3C-GaP / GGA-PBEsol / V/N 20 Å3/atom; vs experiment: volume 20.24 Å³/atom (diffraction)
CdCl2-type NiCl2 (space group R-3m), -3% biaxial strain in the (0001) plane / r2SCAN+rVV10 / V/N 19 Å3/atom; vs experiment: unstrained NiCl2 (R-3m): volume 20.31 Å³/atom (diffraction)
ordered AlAs0.5Sb0.5 (space group R3m, rhombohedral), +2.4% [0001]/[1-100] shear strain / GGA-PBEsol / lowest zone-center optical phonon frequency (negative if imaginary) 55.68 cm⁻¹
BaCO3 (space group C2/m, monoclinic) / PBE0 / calculated band gap 7.0 eV
Mg2Zn3S5 (space group R3m) / r²SCAN (remark: doubtful: it includes the strain energy of another functional's geometry) / formation energy from the elements -1.2 eV atom⁻¹
Ta2O5 (space group I4/mmm, tetragonal) / revPBE (remark: doubtful: it includes the strain energy of another functional's geometry) / E − E(Pmmn) 108.1 meV atom⁻¹
KLaTi2O6 (space group P4/mmm, tetragonal), P4/mmm-type order, 33% pairs of dissimilar atoms / BLYP / V/N 13 Å3/atom
GeSb2Te4, 2D sheet / rev-vdW-DF2 (remark: doubtful) / CBM depth below vacuum 4.4 eV
alpha-LiAlO2 (space group R-3m), -0.5% biaxial strain in the (11-20) plane / LDA / calculated lowest direct bandgap 6.988 eV
Li4SbFe3O8 (space group C2/m, monoclinic) / r²SCAN / magnetic moment per atom 0.2 μB/atom
Mg2Pb (space group Fm-3m, cubic), lattice fixed to that of Mg2Sn / CHGNet 0.3.0 (machine-learned potential) / polycrystalline longitudinal sound velocity 2.631 km/s / shear sound speed (polycrystalline) 0.598 km/s / ΘD (elastic) 68.38 K; vs experiment: unstrained Mg2Pb (Fm-3m): Debye temperature 275 K (from elastic constants, from measured elastic constants)
CGeSi (space group Imma, orthorhombic) / WC / mean density of states in a window of roughly ±0.2 eV centred on EF 0.151 states/eV per atom